Simulation summary

Cr3Ge (Fm-3m) by r²SCAN => cell volume per atom 13.2 Å3/atom
ScTe (P6_3/mmc), biaxially strained by +0.75% in the (10-10) plane by SCAN+rVV10 => cell volume per atom 25.3 Å3/atom; vs expt.: unstrained ScTe (P63/mmc): volume = 24.71 Å³/atom (293 K, diffraction)
Hf3TiS8, sheet, +3% biaxial strain in its plane by HSE06 => ionization potential 7.11 eV
PbVO3 (P4/mmm) by r²SCAN => formation energy from the elements -2.07 eV atom⁻¹
TiMo2Al2 (P4/mbm) by PBEsol => minimum optical phonon frequency ω_min at the Γ point (imaginary modes negative) 39.76 cm^-1
Sn2S3Se (P-1) by r2SCAN+D3(BJ) => total-energy difference E − E(ordered Cm) -2.010 meV/atom
PdPtSi2 (P4mm), uniaxial strain ∥ [100]: -0.5% by r²SCAN => cell volume per atom 14.3 Å3/atom
MnFeCo4Ga2 (R3m), biaxially strained by +3.6% in the (11-20) plane by r²SCAN => density of states N(E) averaged over approximately E_F ± 0.4 eV 0.697 states/eV per atom, spin polarization near the Fermi level -30.94 %, highest spin magnetic moment among all atomic sites 3.320 μ_B, strain-induced change in total energy 32.14 meV/atom, direction-averaged in-plane stress σ_ip (positive for tension) 11.26 GPa
AgNiCuAl (Pmmm) by r²SCAN => cell volume per atom 13.1 Å3/atom
Zn4AlGaO7 (P6_3/mmc), (0001) biaxial strain, ε_∥ = +3%, ε_⊥ = 0 by CHGNet 0.3.0+D3(BJ) (machine-learned potential) => strain-induced change in total energy 22.11 meV/atom, direction-averaged in-plane stress σ_ip (positive for tension) 9.758 GPa
Pb6GeSi5 (P3m1) by r²SCAN => cell volume per atom 30.0 Å3/atom
MnPd2PtNi4 (P4/mmm) by vdW-DF2 => computed bandgap 0.00 eV
Co5Cu2Al7 (Cmmm) by PET-OMat-S (machine-learned potential) (remark: without LO-TO splitting) => highest Γ-point phonon frequency 361 cm^-1
LiNbCoAl (P4_2/mmc) by r²SCAN => cell volume per atom 13.4 Å3/atom
YAgTe2 (C2/m) by r²SCAN => CBM effective mass 0.70 m0
KAgCrO3 (Cmcm) by PBE+U => highest spin magnetic moment among all atomic sites 2.140 μ_B